GGA-PBEsol gives rock-salt ZrC [Fm$\bar{3}$m, No. 225] a V/N of 12.7 Å³ per atom. Measurements on ZrC (Fm-3m) find a volume of 12.98 Å³/atom (298 K, diffraction).

PET-OMat-S (machine-learned potential) gives GeSi3 [P3m1] (-0.8% biaxial strain in the (0001) plane) a V/N of 20.9 Å³ per atom.

DFT-LDA predicts that Ba$_2$BiTaO$_6$ [R$\bar{3}$, No. 148] has a V/N of 15.3 Å³ per atom.

GGA-PBEsol gives wurtzite MgSe [P6$_3$mc, No. 186] (biaxial ε$_∥$ = -2%, (0001) plane) a calculated band gap of 2.59 eV. Experimentally, unstrained MgSe (zinc blende, F-43m) has a band gap of 4.05 eV (300 K).

r2SCAN+rVV10 gives BeHgS2 [P3m1] a V/N of 19.4 Å³ per atom.

revPBE predicts that hexagonal diamond Si (pressurized to 2 GPa) has a V/N of 20.3 Å³ per atom. When Si (Fd-3m) at ambient pressure is measured, the volume is 20.02 Å³/atom (298 K, diffraction).

MS2 gives B1 TiC (pressurized to 3 GPa) a V/N of 10.0 Å³ per atom. When TiC (Fm-3m) at ambient pressure is measured, the volume is 10.13 Å³/atom (diffraction).

B3LYP predicts that BeZn2S3 [P3m1] (+3% biaxial strain in the (10-10) plane) has a calculated minimum direct energy gap of 4.050 eV.

PET-OMAD-S (machine-learned potential) gives Sc$_2$SbP [P4/mmm, No. 123] an incompressibility of 85 GPa.

DFT-LDA predicts that half-Heusler ScNiSb (uniaxially strained by +2.4% along [001], zero transverse strain) has a total energy per atom referenced to zero strain of 7.130 meV atom⁻¹ and a longitudinal stress in uniaxial tension (+) or compression (−) of 5.189 GPa.

GGA-PBEsol predicts that 2H-AgCoO$_2$ [P6$_3$/mmc, No. 194] has a V/N of 10.7 Å³ per atom.

GGA-PBE predicts that L12 TiRh$_3$ has a V/N of 14.2 Å³ per atom. When it is measured, the volume is 13.96 Å³/atom (diffraction).

PET-OMAD-S (machine-learned potential) predicts that WNbSi$_4$ [P4/mmm, No. 123] has a V/N of 13.9 Å³ per atom.

rSCAN predicts that Al [Fm-3m] has a V/N of 16.0 Å³ per atom. Experimentally, it has a volume of 16.41 Å³/atom (diffraction).

r²SCAN gives MoWAl$_6$ [P4/mmm, No. 123] a lowest Γ-point phonon frequency excluding acoustic modes (imaginary reported as negative) of 114.0 1/cm.

GGA-PBE gives fluorite-type LaH$_2$ [Fm$\bar{3}$m, No. 225] (biaxial ε$_∥$ = -0.5%, (001) plane) a lowest Γ-point phonon frequency excluding acoustic modes (imaginary reported as negative) of 805.2 1/cm.